- ordered Cs0.5K0.5Cl (R-3m), at 2 GPa: MACE-MPA-0 (machine-learned potential) volume 34.2 Å^3/atom
- HfSnS2Se2, sheet, -0.8% biaxial strain in its plane: DFT-PBEsol electronic DOS in a window of about ±0.2 eV centered on the Fermi energy 0.151 states/eV per atom, E_strained − E_unstrained 1.420 meV per atom, average in-plane stress σ_2D (+ tensile, − compressive) -0.663 N/m
- wurtzite AlAs (P63mc), on the lattice of GaAs: DFT-PBE average nearest-neighbor distance ⟨d_NN⟩ 2.485 angstrom, mean distance between the aluminum site and the 4 closest atoms 2.488 angstrom
- ordered Ge0.5Si0.5O2 (Cmmm), at 3 GPa: DFT-PBEsol lattice parameter along the a axis 6.027 angstrom, length of lattice vector b 6.091 angstrom, lattice parameter c 2.773 angstrom, ρ_calc 5.373 g/cm3, average nearest-neighbor distance ⟨d_NN⟩ 1.799 angstrom, mean distance between the germanium site and the 6 closest atoms 1.872 angstrom
- HfNiSi2 (Pmn2_1), +1.5% biaxial strain in the (001) plane, other dimensions held: DFT-PBE electronic DOS in a window of about ±0.2 eV centered on the Fermi energy 0.299 states/eV per atom
- PbZnSnSe4 (I-4): DFT-r2SCAN ρ_calc 5.327 g/cm3, average nearest-neighbor distance ⟨d_NN⟩ 2.565 angstrom, lattice parameter along the a axis 5.682 angstrom, lattice parameter c 13.65 angstrom, mean distance between the tin site and the 4 closest atoms 2.556 angstrom
- ordered Sc0.25Al0.75N (P3m1), at 4 GPa: DFT-PBEsol static dielectric constant κ 10.0; vs measured: Sc0.25Al0.75N (alloy, wurtzite, P63mc): static permittivity 22 (film, along c, 300 K, capacitance-voltage)
- HfTi2C3 (C2/m), +2% uniaxial strain along [100], other dimensions held: DFT-PBE (remark: doubtful: the k-mesh, or the interpolation on it, may be too coarse) electronic DOS in a window of about ±0.4 eV centered on the Fermi energy 0.166 states/eV per atom
- BiSbSeTe2 (P1): r2SCAN+D3(BJ) first-shell Te bond distance (max.) 3.186 angstrom
- AgCuAl (P3m1), -2.4% uniaxial strain along [0001]: EAM (force field) volume 15.2 Å^3/atom
- CaAu2Si2 (I4/mmm): DFT-PBEsol volume 18.5 Å^3/atom; vs measured: volume 18.70 Å³/atom (diffraction)
- Zn4GeSi3N8 (P-4), +1.6% biaxial strain in the (110) plane: PBE0@PBE calculated band gap 4.92 eV
- InGaO3 (R-3), +2% biaxial strain in the (0001) plane: HSE06@PBE calculated minimum direct band gap 2.868 eV; vs measured: unstrained InGaO3 (β-Ga2O3 type, C2/m): band gap 3.3 eV (approximate)
- NiAl (R-3m): DFT-PBEsol lattice parameter along the a axis 2.701 angstrom, lattice parameter c 11.58 angstrom, ρ_calc 5.833 g/cm3, average nearest-neighbor distance ⟨d_NN⟩ 2.482 angstrom, shortest Al–neighbor distance in the first coordination shell 2.482 angstrom, first-shell Al bond distance (max.) 2.701 angstrom; vs measured: NiAl (Pm-3m): density 5.86 g/cm³
- InAlPSb (R3m): SevenNet-0 (machine-learned potential) E_form -0.24 eV/atom
- HfMoO4 (P2_1/c): SevenNet-0 (machine-learned potential) volume 12.5 Å^3/atom
- B2PAs (P-4m2): GFN1-xTB (tight binding) volume 12.5 Å^3/atom
- K2OsF5Br (I4mm): RPBE E_form -2.11 eV/atom
- AgCrS2 (R3m), +2% biaxial strain in the (0001) plane: DFT-PBEsol lowest zone-center optical phonon frequency (negative if imaginary) 42.62 cm^-1
- GaScO3 (R3m): DFT-PBEsol lowest zone-center optical phonon frequency (negative if imaginary) 99.21 cm^-1, mean clamped-ion dielectric constant 4.832, static refractive index n(0) averaged over directions 2.198, refractive index difference n_e − n_o -0.099
- ordered GaP0.5As0.5 (P-4m2): GW (G₀W₀@PBEsol) calculated minimum direct band gap 1.501 eV; vs measured: GaP0.5As0.5 (alloy, F-43m): smallest direct gap 2.04 eV (polycrystal, 1e+17 carriers per cm³, 300 K, electroreflectance)
- cubic Sr2CaWO6: HSE06@PBE calculated band gap 4.62 eV; vs measured: Sr2CaWO6 (P21/c): band gap 3.6 eV (powder, diffuse reflectance)
- Mg2CdZnO4 (Pm): DFT-PBEsol shortest Zn–neighbor distance in the first coordination shell 1.962 angstrom, first-shell Zn bond distance (max.) 2.013 angstrom
- In8Se3S (P3m1): PBE+D3(BJ) E_form -0.31 eV/atom
- NaPF6 (R-3): DFT-PBEsol m_e* 0.67 m0
- Sr2CaF6 (Immm): DFT-PBEsol calculated band gap 6.93 eV
- InS (P-6m2), on the lattice of InSe: PBE+D3(BJ) (remark: without LO-TO splitting) highest Γ-point phonon frequency 259 cm^-1; vs measured: unstrained InS (Pnnm): highest zone-centre phonon 317.6 cm⁻¹ (single crystal, 300 K, Raman scattering)
- tetragonal perovskite PbTiO3, +2% biaxial strain in the (001) plane: r2SCANh calculated band gap 3.00 eV
- MgPbGe2N4 (Cm), at 5 GPa: DFT-PBE lattice parameter along the a axis 9.057 angstrom, length of lattice vector b 5.590 angstrom, lattice parameter c 5.192 angstrom, ρ_calc 6.578 g/cm3, average nearest-neighbor distance ⟨d_NN⟩ 1.924 angstrom, shortest Pb–neighbor distance in the first coordination shell 2.289 angstrom
- beta-GaS (P63/mmc), -1.5% biaxial strain in the (0001) plane: HSE06@PBE calculated band gap 2.40 eV; vs measured: unstrained GaS (hexagonal, P63/mmc): band gap 2.59 eV (indirect)
- Al3V3N8 (R-3m): PET-OMAD-S (machine-learned potential) volume 9.6 Å^3/atom
- Hf2ZrS2Se4 (Cm): PET-MAD-S 1.6+D3(BJ) (machine-learned potential) (remark: without LO-TO splitting) highest Γ-point phonon frequency 297 cm^-1